Calculated properties

Q: What does r2SCAN meta-GGA give for a (1 1 0)-oriented surface of Hf5ZrN3 in C2/m?
A: The surface energy is 2.37 J m⁻².

Task: estimate the B3LYP result for Ca7Zn24GeO32 in P1 (nonmagnetic calculation).
Answer: ρ 4.70 g/cm3

Task: estimate the r2SCAN meta-GGA result for Sc5ZrCu4 in P4/mmm.
Answer: specific surface energy of the easiest face in its most favourable termination 1.38 J m⁻² and work function of the most stable termination of the lowest-energy surface 3.47 eV

Q: What does r2SCAN meta-GGA give for a (2 1 0)-oriented surface of Co2TiSn in P4/mmm?
A: The surface energy is 1.70 J m⁻².

Q: What does r2SCAN meta-GGA give for ScPt5Si in P4/mmm?
A: The lowest antisite pair formation energy is 3.43 eV.

Task: estimate the r2SCAN meta-GGA result for Sc2CrB6 in P6/mmm (nonmagnetic calculation).
Answer: formation enthalpy -0.71 eV per atom

Q: What does G0W0@r2SCAN give for Nb3SeI3Br4 in P3m1?
A: The theoretical G₀W₀ gap is 1.43 eV.

Task: estimate the r2SCAN+rVV10 result for Ti7RuS24 in Cm.
Answer: ρ 3.35 g/cm3, E_hull (compound itself excluded from the hull) 55 meV atom⁻¹ and E_coh 4.60 eV per atom

Q: What does HSE06 hybrid DFT give for cubic barium zirconate in Pm-3m?
A: The theoretical direct gap Eg^dir is 4.97 eV.
Experimentally, it has a smallest direct gap of 4.86 eV (cubic perovskite, UV-visible transmittance).

Task: estimate the r2SCAN meta-GGA result for a (0 1 0)-oriented surface of TaW2 in Fmmm.
Answer: workfunction 4.84 eV

Task: estimate the r2SCAN meta-GGA result for V_Si[0] in titanium orthosilicate in F-43m.
Answer: change in total cell magnetization due to one vacancy 0.00 μB

Task: estimate the r2SCAN+rVV10 result for Li2BaMg2Ge2 in R-3m.
Answer: magnetic moment 0.00 μB per atom

Task: estimate the r2SCAN meta-GGA result for a (0 0 1)-oriented surface of La2O in P4/mmm (remark: on the LaO side of (001), with the saddle 0.03 eV below the gas).
Answer: NH3 dissociation barrier starting from the gas-phase molecule at the r2SCAN level 0.00 eV

Q: What does r2SCAN+rVV10 give for Ba2Mg17 in R-3m?
A: The formation enthalpy is -0.07 eV per atom.

Task: estimate the r2SCAN meta-GGA result for YPaRh2 in P21/m.
Answer: shear modulus of elasticity 24 GPa and E 68 GPa

Task: estimate the HSE06 hybrid DFT result for NdOSe in Cmce (remark: 4f levels left out).
Answer: theoretical direct gap Eg^dir 2.23 eV and theoretical energy gap including spin-orbit interaction 1.21 eV